Computed values

delafossite CuGaO2 in R-3m, +0.8% uniaxial strain along [0001] | r2SCAN | calculated E_g^dir 2.133 eV; vs experiment: unstrained CuGaO2 (Pna21): band gap 1.47 eV (powder, diffuse reflectance absorption edge)
monoclinic BaSrAu4Ag2Zn4 in C2/m | LDA (remark: doubtful: it includes the strain energy of another functional's geometry) | formation energy per atom -0.38 eV/atom
BiInF6 in R-3 | PET-MAD-S 1.6 (machine-learned potential) (remark: doubtful: it relaxed to a cell whose proportions differ from the given one's by over 8%) | C44 27.38 GPa | polycrystalline Poisson's ratio ν (Hill average) 0.175 | longitudinal wave speed c_L in a polycrystal 2.513 km s⁻¹ | isotropic aggregate V_S 1.577 km s⁻¹ | θ_D from elastic constants 203.9 K
orthorhombic WO3 in Pbcm, +1.5% [100] uniaxial strain | r²SCAN+SOC | volume 14.0 Å3/atom; vs experiment: unstrained WO3 (P21/c): volume 13.24 Å³/atom (diffraction)
hexagonal Co2Si in P-62m | MS2 (remark: doubtful: it includes the strain energy of another functional's geometry) | formation energy per atom -0.34 eV/atom; vs experiment: Co2Si (Co2Si type, orthorhombic, Pnma): formation enthalpy -27.6 kcal/mol
rhombohedral Mg2Hg3Se3Te2 in R3m, (0001) in-plane biaxial strain of +3% | r2SCAN | calculated energy gap 0.00 eV
monoclinic LuWN3 in Pm | PET-MAD-S 1.6 (machine-learned potential) | softest optical mode frequency at q = 0 (negative if unstable) 109.9 cm⁻¹ | mean phonon thermal conductivity κ_ph at a temperature of 300 K 16.14 W/m-K | directionally averaged lattice thermal conductivity at room temperature without isotope scattering 16.18 W/m-K
rhombohedral Na5Ga2 in R-3m | SevenNet-0 (machine-learned potential) (remark: without LO-TO splitting) | ω_max(Γ) 150 cm⁻¹
orthorhombic VCo in Cmmm | WC | net spin moment 0.12 μ_B/atom
trigonal SrLaAg2Sn2 in P-3m1 | vdW-DF-cx (remark: without LO-TO splitting) | ω_max(Γ) 168 cm⁻¹
orthorhombic Cs2HgIBr3 in Immm | LDA | isotropic aggregate V_S 1.080 km s⁻¹ | θ_D from elastic constants 106.3 K
KPtO6I in P312, +1.5% biaxial strain in the (11-20) plane, other dimensions held | r2SCAN | mean NN distance 2.023 Å | distance from iodine to the closest atom in its first coordination shell 1.917 Å | longest I bond length in the first coordination shell 1.919 Å